| crystal | symmetry | system | experiment | method | remark | result |
|---|---|---|---|---|---|---|
| WMoS3Se | #8 | - | - | GLLB-SC | - | hole effective mass (harmonic mean over directions) 0.811 mₑ |
| (101) bismuth oxyselenide surface | #139 | t_film = 3.7 Å | - | HSE06@PBE | - | E_vac − E_CBM 3.17 eV |
| Zr2Ta5C7 | #2 | vanadium dopant on a tantalum site (site 1 of 3), 1/10 substitution | - | PBEsol | - | a-axis lattice constant 3.166 Å; b 5.493 Å; c-axis lattice parameter 9.510 Å; ⟨d_NN⟩ (dopant site, 6-fold coordination) 2.213 Å; relative change in volume per atom -1.030 % |
| HfTaNbC3 | P3m1 | neutral Ta-on-Hf antisite, 24-atom cell | - | rev-vdW-DF2 | - | electronic DOS in a window of about ±0.4 eV centered on the Fermi energy 0.311 states/eV per atom |
| CoNiSi2 | Pmc21 | (010) surface, 17.5 Å film | - | LDA | - | work function φ 4.21 eV |
| SnBiSbTe4 | #160 | 2D form, layer count 1 | - | r²SCAN | doubtful | valence band maximum below the vacuum level 5.06 eV |
| Ga5P2As3 | #44 | - | - | PBE | doubtful: it includes the strain energy of another functional's geometry | E_f -0.37 eV per atom |
| (010) MgCdZn2O4 surface | #38 | t_film = 12.0 Å | - | PBE+D4 | - | work function φ 5.38 eV |
| InScAlN3 | #8 | - | - | LAK | - | electron effective mass 0.27 mₑ |
| Co | Fm-3m | (001) surface, 15.6 Å film | Co (fcc, Fm-3m): work function = 5 eV | revPBE | - | work function φ 4.22 eV |
| (110) chalcopyrite CGSe surface | #122 | t_film = 5.9 Å | - | PBEsol | - | valence band maximum below the vacuum level 5.33 eV |
| L12-ordered Fe3Pt | - | - | volume = 14.49 Å³/atom (diffraction) | PBEsol | - | volume 12.6 Å^3/atom |
| Pd2PtCo3O6 | - | (100) thin film, thickness t ≈ 13 Å (ordered-cell indices), Se substitution at the outermost O sites | - | r²SCAN | - | electronic DOS in a window of about ±0.2 eV centered on the Fermi energy 0.224 states/eV per atom |
| rock-salt lanthanum monoantimonide | #225 | - | volume = 34.35 Å³/atom (diffraction) | PET-OMat-S (machine-learned potential) | - | volume 35.1 Å^3/atom |
| (11-20) Cd2PI surface | #156 | t_film = 6.5 Å | - | PBEsol | - | E_vac − E_CBM 3.86 eV |
| SrSi | - | (100) film, about 9 Å thick, with Ca for the outermost Sr | - | LDA | - | electronic DOS in a window of about ±0.2 eV centered on the Fermi energy 0.757 states/eV per atom |
| Ti2CN | #25 | - | - | PBE | doubtful | electronic DOS in a window of about ±0.4 eV centered on the Fermi energy 0.647 states/eV per atom |
| RbAlHf2S5O | #8 | neutral sulfur vacancy (V_S) (next to 1 Al), 30-site supercell | - | PBE | - | maximum host-atom displacement 0.269 Å |
| (11-20) InGaN2 surface | #166 | t_film = 4.7 Å | - | MACE-MPA-0+D3(BJ) (machine-learned potential) | - | γ_surf 1.86 J/m^2 |
| Sb4Se3Te3 | #2 | lead dopant on an antimony site (Pb_Sb) (site 2 of 2), 1/12 substitution | - | PET-OMAD-S (machine-learned potential) | doubtful: it includes the strain energy of another functional's geometry | substitutional energy -0.46 eV |
| Ga4P2AsSb | R3m | - | - | r²SCAN | - | volume 22.9 Å^3/atom |
| AlIn2GaTeSe3 | #8 | - | - | r2SCAN+rVV10 | doubtful: it includes the strain energy of another functional's geometry | E_f -0.61 eV per atom |
| (010) MgZn3O4 surface | #8 | t_film = 4.9 Å | - | SevenNet-l3i5 (machine-learned potential) | - | γ_surf 1.03 J/m^2 |
| ferroelectric lithium metatantalate | #161 | - | volume = 10.57 Å³/atom (293 K, diffraction) | MACE-MPA-0 (machine-learned potential) | - | volume 10.9 Å^3/atom |